First-principles data

cubic lithium antimonide
functional: SevenNet-l3i5 (machine-learned potential)
atomic volume: 17.6 Å3/atom
lab value: volume = 17.64 Å³/atom (diffraction)

zinc-blende boron phosphide [F-43m, No. 216], uniaxially strained by -1% along [110]
functional: PBEsol+D3(BJ)
atomic volume: 11.3 Å3/atom
lab value: unstrained BP (F-43m): volume = 11.77 Å³/atom (diffraction)

LiF [Fm-3m], -0.5% biaxial strain in the (111) plane
functional: PBEsol
atomic volume: 8.0 Å3/atom
lab value: unstrained LiF (Fm-3m): volume = 8.17 Å³/atom (diffraction)

aluminum (Al), uniaxially strained by -0.5% along [110]
functional: PET-MAD-S 1.6 (machine-learned potential)
atomic volume: 15.9 Å3/atom
lab value: unstrained Al (Fm-3m): volume = 16.41 Å³/atom (diffraction)

TaW2 [I4/mmm, No. 139]
functional: PET-OMAD-S (machine-learned potential)
atomic volume: 16.3 Å3/atom

LaNiBN [P4/nmm, No. 129]
functional: r²SCAN
atomic volume: 13.0 Å3/atom
lab value: volume = 13.29 Å³/atom (diffraction)

Pt2Al3 [P-3m1], -1.5% biaxial strain in the (0001) plane
functional: PW91
atomic volume: 16.1 Å3/atom

LiGaAl [P63/mmc, No. 194]
functional: PBEsol
atomic volume: 16.6 Å3/atom

TiZr2NbN4 [P-6m2, No. 187]
functional: PET-MAD-S 1.6 (machine-learned potential)
atomic volume: 11.1 Å3/atom

Li3As [P63/mmc]
functional: PET-OMAD-S (machine-learned potential)
atomic volume: 15.7 Å3/atom
lab value: volume = 16.27 Å³/atom (diffraction)

AlB2N2P [I-4m2, No. 119], uniaxially strained by -3.6% along [100]
functional: PBEsol
atomic volume: 9.1 Å3/atom

Na2HgO2 [I4/mmm, No. 139], -4.5% isotropic strain within the (001) plane
functional: r²SCAN
atomic volume: 14.1 Å3/atom
lab value: unstrained Na2HgO2 (I4/mmm): volume = 15.49 Å³/atom (diffraction)

Cs2AgBiBr6 [Fm-3m], at 1.5 GPa
functional: r²SCAN
atomic volume: 34.6 Å3/atom

ZrTaSi [Ima2, No. 46]
functional: MACE-MPA-0 (machine-learned potential)
atomic volume: 17.7 Å3/atom

face-centered tetragonal indium
functional: LDA
atomic volume: 24.5 Å3/atom
lab value: volume = 26.14 Å³/atom (diffraction)

TiNbCN [I41md, No. 109]
functional: PBEsol
atomic volume: 10.2 Å3/atom